With PET-OMat-S+D3(BJ) (machine-learned potential), we obtain for a sheet of LaOBiS2 [P4/nmm] (2 layers) a cleaving energy of 0.65 J/m². With DFT-PBEsol, we obtain for monoclinic Al2 B3 Ga1 In2 P8 [Pm, no. 6] an empirical-model Hv of 8.526 GPa, a polycrystalline longitudinal sound velocity of 6.830 km/s, a transverse elastic wave velocity in the polycrystal of 3.902 km/s and a θD from elastic constants of 495.1 K. With DFT-PBE, we obtain for N at the O position (NO) in cubic Ag4 O1 S1 [P-43m, no. 215] (1 in 4) a cell parameter a of 5.096 Å, an avg. dopant–NN distance (4 neighbors) of 2.032 Å and a change in cell volume per atom of -0.832 %. With PET-OMat-S (machine-learned potential), we obtain for rhombohedral C2 Si1 W1 [R3m, no. 160] a single-crystal elastic constant C44 of 67.52 GPa, a Hill-averaged Poisson ratio of 0.336, a polycrystalline longitudinal sound velocity of 6.206 km/s, a transverse elastic wave velocity in the polycrystal of 3.083 km/s and a θD from elastic constants of 453.6 K. Calculations on triclinic ordered GeSe₁.₅S₀.₅ [P1, no. 1] with DFT-PBE (remark: doubtful) yield an orientationally averaged effective hole mass (harmonic average) of 3.088 m_e. Calculations on In at the Cd position (InCd) in tetragonal Al2 Cd1 Se4 [I4₁/amd, no. 141] (1 in 4) with DFT-PBEsol yield a calculated largest energy gap near the Fermi level of 0.889 eV and a calculated E_LUMO − E_HOMO of 0.000 eV. Experiment gives undoped Al2 Cd1 Se4 (I-4) a band gap of 3.08 eV (13 K, optical energy gap). With HSE06@PBE, we obtain for the (11-20) trigonal Hg1 Mg1 S3 Zn1 surface [P3m1, no. 156] (4.0 Å film) an ionization potential (IP) of 7.08 eV. With optB88-vdW, we obtain for the (110) tetragonal LaC₂ surface [I4/mmm, no. 139] (11.0 Å film) an electron work function of 2.42 eV. With DFT-PBE, we obtain for a neutral N vacancy (site 4 of 4) in α-Si3N4 [P31c] (28-atom cell) a total magnetic moment per cell of 0.999 μB and a highest spin magnetic moment among all atomic sites of 0.108 μB. Calculations on rhombohedral Ba2 Cl1 P1 [R-3m, no. 166] with HSE06@PBE yield a calculated minimum direct energy gap of 1.930 eV. With DFT (r2SCAN), we obtain for a neutral F monovacancy (VF) in tetragonal Ag1 F6 Pd1 Rb2 [I4/mmm, no. 139] (30-atom cell, from the pure elements) (remark: doubtful: this method may have relaxed the cell to another structure than the given one) an E_form of 2.75 eV. With MACE-MPA-0+D3(BJ) (machine-learned potential), we obtain for the (010) orthorhombic Hf2 Mg1 O5 surface [Cmcm, no. 63] (10.3 Å film) an E_surf of 1.83 J/m². With DFT-PBEsol, we obtain for Pb substituting for Bi in BiTaN2S [P-6m2] (16.7% Pb) a mean density of states in a window of roughly ±0.4 eV centred on EF of 0.203 states/eV per atom. With DFT-PBE, we obtain for O at the N position (ON) in hexagonal Mo1 N2 Zr1 [P-6m2, no. 187] (1 in 18) a cell parameter a of 3.049 Å, a c of 5.541 Å, an avg. dopant–NN distance (7 neighbors) of 2.423 Å and a change in cell volume per atom of 1.200 %. Calculations on the (11-20) surface of InAlPSb [R3m] (8.4 Å film) with DFT-PBEsol yield an E_surf of 0.39 J/m². With DFT-PBEsol, we obtain for Au substituting for Ir in Nb3Ir [Pm-3n] (1 in 8) a mean density of states in a window of roughly ±0.4 eV centred on EF of 0.803 states/eV per atom. With DFT (LDA), we obtain for a 2D slab of rhombohedral Bi1 Ge1 Sb1 Se4 [R3m, no. 160] (2 layers) (remark: doubtful) an electron work function of 5.82 eV. Calculations on orthorhombic ordered Ge₀.₅Si₀.₅O₂ [Pmn2₁, no. 31] with HSE06@PBE yield a calculated electronic band gap of 4.72 eV. Calculations on the (10-10) surface of wurtzite GaP [P63mc] (10.0 Å film) with DFT-PBE yield an ionization potential (IP) of 5.25 eV. Measurements on GaP (F-43m) find an ionisation energy of 6.01 eV. With vdW-DF-cx, we obtain for orthorhombic Co2 Ni1 Si3 Ti3 [Amm2, no. 38] a mean density of states in a window of roughly ±0.4 eV centred on EF of 0.751 states/eV per atom. Calculations on monoclinic Ge1 Si5 W3 [Cm, no. 8] with DFT-PBEsol yield a minimum nearest-neighbour distance of 2.581 Å. Calculations on monoclinic ordered Al₀.₂₅Ga₀.₇₅P₀.₅As₀.₅ [Pm, no. 6] with GFN1-xTB (tight binding) yield a formation energy referenced to the Pmc21 phases of Al₂PAs and Ga₂PAs of -25.98 meV per atom. With DFT-PBE, we obtain for the (110) cubic Cu4 O1 Se1 surface [P-43m, no. 215] (6.6 Å film) (remark: doubtful: it includes the strain energy of another functional's geometry) an E_surf of 0.36 J/m². Calculations on the (11-20) trigonal Mg1 O3 Zn2 surface [P3m1, no. 156] (4.8 Å film) with PBE+D3(BJ) (remark: doubtful: it includes the strain energy of another functional's geometry) yield an E_surf of 1.44 J/m².